Calculated properties

ScBa2NbO6 (P4/mmm), biaxial ε_∥ = +3%, (001) plane by GGA-PBEsol => volume per atom 14.5 Å³ per atom
Ga3P2N (Cmc21) by HSE06@PBE => computed E_gap 2.41 eV
Li2In3Sn2Pb (Pmmm), +1.5% biaxial strain in the (001) plane, other dimensions held by GGA-PBE => mean distance to the closest neighbouring atom 3.265 Å, shortest Pb nearest-neighbour distance 3.320 Å, maximum first-shell Pb–neighbour separation r_max 3.381 Å
CsKSnCl6 (F-43m), -1.6% [001] uniaxial strain by rev-vdW-DF2 => strain energy E_s 0.354 meV atom⁻¹, stress along the uniaxial loading direction (positive for tension) -0.238 GPa
Mo6NiS8 (R-3) by GGA-PBEsol => volume per atom 17.0 Å³ per atom
PbZn2SSe2 (P-3m1) by GGA-PBE => volume per atom 21.5 Å³ per atom
ZrSSe, two-dimensional (2D) nanosheet by GGA-PBE (remark: doubtful) => EA 5.68 eV
ordered GaP0.5As0.5 (P3m1), P3m1 ordering, 17% unlike pairs by PET-OMat-S (machine-learned potential) => ΔH_f -0.37 eV atom⁻¹
Al3SbAs2 (P3m1) by PET-OMAD-S (machine-learned potential) (remark: without LO-TO splitting) => highest Γ-point phonon frequency 354 1/cm
Pb2SnTiO6 (P4mm), +2.4% [110] uniaxial strain by GGA-PBE => volume per atom 13.9 Å³ per atom
TiO2 (Fd-3m), (001) in-plane biaxial strain of +2.4%, no out-of-plane cell relaxation by GGA-PBEsol => mean distance to the closest neighbouring atom 1.836 Å, shortest O nearest-neighbour distance 1.836 Å, maximum first-shell O–neighbour separation r_max 1.836 Å
rock-salt TaC (Fm-3m) by GGA-PBEsol => elastic stiffness coefficient c44 180.6 GPa, Drude ħω_p (rms average over x, y and z) 8.277 eV, direction-averaged resistivity scaling figure of merit (ρ_0λ) 6.972 10⁻¹⁶ Ω m², isotropic Poisson ratio (VRH) 0.232, polycrystalline longitudinal sound velocity 6.663 km/s, v_t (polycrystal) 3.937 km/s [lab value: C44 190 GPa (B1, single crystal, neutron data), plasma energy 7.9 eV (fit to optical phase data), Poisson's ratio 0.24 (298 K)]
GeSSe (P3m1) by PET-MAD-S 1.6+D3(BJ) (machine-learned potential) => elastic stiffness coefficient c44 8.65 GPa
Ru3Ni (Immm), at 4.5 GPa by GGA-PBEsol => lattice constant a 2.739 Å, cell parameter along the b axis 4.224 Å, cell parameter along the c axis 8.732 Å, ρ_calc 11.90 g/cm3, mean distance to the closest neighbouring atom 2.426 Å, shortest Ni nearest-neighbour distance 2.396 Å
TaNbO5 (P21/m), -4.5% biaxial strain in the (001) plane by GGA-PBEsol => strain energy E_s 71.96 meV atom⁻¹, average of the two in-plane principal stresses (tension taken as positive) -19.38 GPa
MnCoNi6 (P4/mmm) by GGA-PBEsol => volume per atom 10.6 Å³ per atom